We ran Tersoff (force field) on wurtzite SiGe in P63mc, #186 (+2.4% uniaxial deformation along [11-20], cell otherwise fixed) (remark: without LO-TO splitting) and found that its highest-frequency Γ mode without LO–TO splitting is 437 cm⁻¹. Measurements on Si0.5Ge0.5 (diamond-type random alloy, Fd-3m) find a highest zone-centre phonon of 490 cm⁻¹ (film, 300 K, Raman scattering).
When hexagonal diamond Sn in P63/mmc (-3% biaxial strain in the (11-20) plane) is calculated with GFN1-xTB (tight binding) (remark: without LO-TO splitting), the highest-frequency Γ mode without LO–TO splitting is 230 cm⁻¹. Experimentally, unstrained Sn (beta-Sn, body-centred tetragonal, I41/amd) has a highest zone-centre phonon of 125.1 cm⁻¹ (300 K, Raman scattering).
We ran GFN1-xTB (tight binding) on W3NbS8 in P-6m2, #187 (remark: without LO-TO splitting) and found that its highest-frequency Γ mode without LO–TO splitting is 446 cm⁻¹.
We ran SevenNet-l3i5 (machine-learned potential) on Sn3CO8 in Cmmm, #65 (remark: without LO-TO splitting) and found that its highest-frequency Γ mode without LO–TO splitting is 814 cm⁻¹.
When In2Ga3P2As3 in Cm is calculated with MACE-MPA-0 (machine-learned potential) (remark: without LO-TO splitting), the highest-frequency Γ mode without LO–TO splitting is 328 cm⁻¹.
When NaCl-type CeC (in the unit cell of CeN) is calculated with SevenNet-l3i5 (machine-learned potential) (remark: without LO-TO splitting), the highest-frequency Γ mode without LO–TO splitting is 295 cm⁻¹.
When Ni3Zn3Pb2 in Pmm2, #25 is calculated with MACE-MPA-0 (machine-learned potential) (remark: without LO-TO splitting), the highest-frequency Γ mode without LO–TO splitting is 206 cm⁻¹.
When KTiHf2O6 in Fm-3m, #225 is calculated with PBE (remark: without LO-TO splitting), the highest-frequency Γ mode without LO–TO splitting is 869 cm⁻¹.
We ran PBEsol on Hg2Zn4Se3Te3 in P3m1 (+2.25% shear strain between [11-20] and [0001]) (remark: without LO-TO splitting) and found that its highest-frequency Γ mode without LO–TO splitting is 227 cm⁻¹.
We ran non-SCC DFTB (tight binding) on high cristobalite (SiO2) (+1% equibiaxial strain in (111), other strain components zero) (remark: without LO-TO splitting) and found that its highest-frequency Γ mode without LO–TO splitting is 1242 cm⁻¹. Measurements on unstrained SiO2 (P42/mnm) find a highest zone-centre phonon of 966.2 cm⁻¹ (Raman).
When In3AsSb2 in Imm2, #44 is calculated with PBE (remark: without LO-TO splitting), the highest-frequency Γ mode without LO–TO splitting is 197 cm⁻¹.
When Li4Hg2SiGeO8 in Pm, #6 is calculated with MACE-MPA-0 (machine-learned potential) (remark: without LO-TO splitting), the highest-frequency Γ mode without LO–TO splitting is 804 cm⁻¹.
When ZnHgSTe in P4/mmm, #123 is calculated with PBEsol (remark: without LO-TO splitting), the highest-frequency Γ mode without LO–TO splitting is 229 cm⁻¹.
When D022 TaAl3 is calculated with PBEsol (remark: without LO-TO splitting), the highest-frequency Γ mode without LO–TO splitting is 360 cm⁻¹.
We ran PBEsol on a sheet of MoTeSe (remark: without LO-TO splitting) and found that its highest-frequency Γ mode without LO–TO splitting is 328 cm⁻¹.
We ran PET-OMat-S (machine-learned potential) on YSc4AlN6 in Cm, #8 (remark: without LO-TO splitting) and found that its highest-frequency Γ mode without LO–TO splitting is 626 cm⁻¹.
We ran r2SCAN on CdZn3S2Se2 in P3m1 (on the lattice of MgZn3S2Se2) (remark: without LO-TO splitting) and found that its highest-frequency Γ mode without LO–TO splitting is 334 cm⁻¹.
We ran PBEsol on CoNiSi4 in P4/mmm (-2% biaxial strain in the (001) plane) (remark: without LO-TO splitting) and found that its highest-frequency Γ mode without LO–TO splitting is 427 cm⁻¹.
We ran r2SCAN on hcp Re (remark: without LO-TO splitting) and found that its highest-frequency Γ mode without LO–TO splitting is 114 cm⁻¹.
We ran PET-OMat-S (machine-learned potential) on Co2P in Fm-3m (+0.75% biaxial strain in the (001) plane) (remark: without LO-TO splitting) and found that its highest-frequency Γ mode without LO–TO splitting is 394 cm⁻¹.
We ran PBE on beta1-NiZn ((001) plane strained biaxially by -2.4%) (remark: without LO-TO splitting) and found that its highest-frequency Γ mode without LO–TO splitting is 254 cm⁻¹.
When LuScTe2 in R-3m, #166 is calculated with SevenNet-0 (machine-learned potential) (remark: without LO-TO splitting), the highest-frequency Γ mode without LO–TO splitting is 192 cm⁻¹.
When wurtzite InAs in P63mc, #186 ((11-20) plane strained biaxially by -1%) is calculated with GFN1-xTB (tight binding) (remark: without LO-TO splitting), the highest-frequency Γ mode without LO–TO splitting is 237 cm⁻¹. In experiments on InAs (P63mc), the highest zone-centre phonon is 217.2 cm⁻¹ (nanostructure, 78 K, Raman scattering).
We ran LDA on Lu2GaAlO6 in C2/m, #12 (remark: without LO-TO splitting) and found that its highest-frequency Γ mode without LO–TO splitting is 792 cm⁻¹.
We ran PET-OMat-S (machine-learned potential) on Cd3Se2Te in I4/mmm, #139 (remark: without LO-TO splitting) and found that its highest-frequency Γ mode without LO–TO splitting is 136 cm⁻¹.
We ran PET-OMat-S (machine-learned potential) on CaMnCo10 in P6/mmm, #191 (remark: without LO-TO splitting) and found that its highest-frequency Γ mode without LO–TO splitting is 342 cm⁻¹.
When Heusler Co2FeSi is calculated with LDA (remark: without LO-TO splitting), the highest-frequency Γ mode without LO–TO splitting is 335 cm⁻¹.
We ran PET-MAD-S 1.6 (machine-learned potential) on Hf2Zr2S7Se in Cm, #8 (remark: without LO-TO splitting) and found that its highest-frequency Γ mode without LO–TO splitting is 322 cm⁻¹.
When PdHfO3 in R-3, #148 is calculated with PET-OMat-S (machine-learned potential) (remark: without LO-TO splitting), the highest-frequency Γ mode without LO–TO splitting is 627 cm⁻¹.
We ran RPBE on fluorite-type CoSi2 in Fm-3m, #225 (remark: without LO-TO splitting) and found that its highest-frequency Γ mode without LO–TO splitting is 321 cm⁻¹.
When w-BN (+3% [0001] uniaxial strain) is calculated with PBEsol+D3(BJ) (remark: without LO-TO splitting), the highest-frequency Γ mode without LO–TO splitting is 1103 cm⁻¹. In the lab, unstrained BN (hexagonal, P63/mmc) shows a highest zone-centre phonon of 1370 cm⁻¹ (Lorentz oscillator parameters from literature infrared data).
We ran r2SCAN on ZrCd3 in Pm-3m (remark: without LO-TO splitting) and found that its highest-frequency Γ mode without LO–TO splitting is 173 cm⁻¹.